Simulation summary

Q: What does v2-sregTM give for Y2CoPt3Si4 [P-4m2]?
A: The total magnetic moment per atom is 0.1 Bohr magnetons per atom.

Task: estimate the r2SCAN+rVV10 result for ordered Co2Si0.5Ge0.5 [Pmn2_1].
Answer: total magnetic moment per atom 0.5 Bohr magnetons per atom

Q: What does PET-OMat-S (machine-learned potential) give for ordered CsAl0.5Ga0.5C2O6 [P-1] (-1% uniaxial strain parallel to [100])?
A: The E(ε) − E(0) is 0.537 meV atom⁻¹ and the axial stress under uniaxial loading (tensile positive) is -1.225 GPa.

Task: estimate the LDA result for c-TiS2.
Answer: mean atomic volume 18 Å3/atom
In the lab, TiS2 (C2/m) shows a volume of 39.12 Å³/atom (diffraction).

Task: estimate the r²SCAN result for ordered In0.2Sc0.8N [I4/m] (+1.5% equibiaxial strain in (001)).
Answer: strain perpendicular to the (001) plane -0.953 %

Q: What does MVS give for MgVPO6 [Cm] (remark: doubtful)?
A: The me* is 2.55 m0.

Q: What does PET-MAD-S 1.6 (machine-learned potential) give for TaNbN2 [P-3m1]?
A: The mean atomic volume is 11 Å3/atom.

Task: estimate the GGA-PBEsol result for scheelite CaWO4.
Answer: me* 3.43 m0

Task: estimate the BLYP+D3 result for C12H8O4S4 [C2221] (+2.4% biaxial strain in the (001) plane) (remark: doubtful).
Answer: hole conductivity effective mass (directional harmonic mean) 9.181 m0

Q: What does r2SCAN+D3(BJ) give for Nb3VSe10 [Pm]?
A: The minimum first-shell distance around Nb is 2.276 Å and the longest Nb–X distance (X = first-shell neighbor) is 2.888 Å.

Task: estimate the rev-vdW-DF2 result for SO2 [Aea2] (at 3 GPa).
Answer: hole conductivity effective mass (directional harmonic mean) 1.570 m0

Task: estimate the WC result for TiTa2Mo [F-43m] (remark: doubtful: it includes the strain energy of another functional's geometry).
Answer: formation energy from the elements 0.0 eV per atom

Q: What does r2SCAN+SOC give for Ag8Sn [I4/mmm]?
A: The formation energy from the elements is 0.0 eV per atom.

Task: estimate the GGA-PBEsol result for NiPdAuZn3 [I4/mmm].
Answer: near-Fermi-level density of states (DOS, window half-width ≈ 0.4 eV) 0.319 states/eV per atom

Task: estimate the SevenNet-l3i5 (machine-learned potential) result for Hf3TaFe4 [P4/mmm].
Answer: formation energy from the elements -0.4 eV per atom

Q: What does HSE06@PBE give for B6Sb [R-3m] (in the B6As lattice)?
A: The calculated bandgap energy is 3.0 eV.

Task: estimate the HSE result for Ca3AsClBr2 [P4/mmm].
Answer: calculated bandgap energy 2.6 eV

Q: What does SevenNet-0 (machine-learned potential) give for CaOF [C2/m]?
A: The mean atomic volume is 13 Å3/atom.

Task: estimate the LDA result for BaIn2SnO6 [R-3] (in the SrIn2SnO6 lattice) (remark: doubtful).
Answer: hole conductivity effective mass (directional harmonic mean) 1.947 m0

Q: What does r2SCAN+SOC give for Y4Ir7Ge6 [Im-3m]?
A: The mean atomic volume is 17 Å3/atom.

Q: What does r2SCAN+D3(BJ) give for C6H6O4 [P2_1] (under an applied pressure of 4 GPa)?
A: The mean atomic volume is 8 Å3/atom.
In the lab, C6H6O4 (P21) at ambient pressure shows a volume of 9.73 Å³/atom (173 K, diffraction).

Q: What does HSE give for SrGaTaO5 [C2/c] (+0.75% uniaxial strain parallel to [010])?
A: The unit cell dimension a is 6.945 Å, the b-axis lattice constant is 9.313 Å, the c lattice constant is 7.492 Å, the mass density is 6.300 g/cm³, the avg. NN distance rNN is 1.954 Å and the minimum first-shell distance around Ga is 1.844 Å.

Q: What does PET-OMat-S (machine-learned potential) give for V2FeGaN [P4/mmm]?
A: The formation energy from the elements is -0.5 eV per atom.

Task: estimate the PET-OMAD-S (machine-learned potential) result for La2Pd2Au3 [C2/m].
Answer: G_VRH 28.79 GPa, Hill-averaged Young's modulus 78.73 GPa, Poisson's ratio (Voigt–Reuss–Hill average) 0.367, longitudinal sound velocity vl (polycrystalline) 3.364 km s⁻¹, polycrystalline shear wave velocity 1.539 km s⁻¹ and Debye characteristic temperature from elastic data 186.9 K

Task: estimate the HSE result for TlNO2 [P3121] (+1.2% biaxial strain in the (0001) plane).
Answer: me* 1.15 m0

Task: estimate the MN15 result for MgBeSi2As4 [I-4] (-3% equibiaxial strain in (001)).
Answer: mean atomic volume 20 Å3/atom

Task: estimate the r²SCAN result for Zn3Sb2 [C2/m] (-2.4% equibiaxial strain in (010)).
Answer: mean atomic volume 25 Å3/atom

Task: estimate the r²SCAN result for Ca2ZrSnS6 [P2_1/c].
Answer: unit cell dimension a 6.585 Å, b-axis lattice constant 7.035 Å, c lattice constant 11.60 Å, mass density 3.600 g/cm³, avg. NN distance rNN 2.605 Å and interaxial angle β in the conventional cell 124.1 degrees

Q: What does r²SCAN give for Ga2AlB2P5 [R3m] (ordered R3m structure with 43% unlike-atom pairs)?
A: The mean atomic volume is 17 Å3/atom.

Q: What does GGA-PBEsol give for SrLiSb [P6_3/mmc]?
A: The formation energy from the elements is -1.0 eV per atom.

Q: What does r2SCAN+D3(BJ) give for ordered Zn0.25Hg0.75P2 [C2/m]?
A: The mean atomic volume is 20 Å3/atom.

Task: estimate the PET-OMAD-S (machine-learned potential) result for YRu2Zn3 [P6/mmm].
Answer: mean atomic volume 16 Å3/atom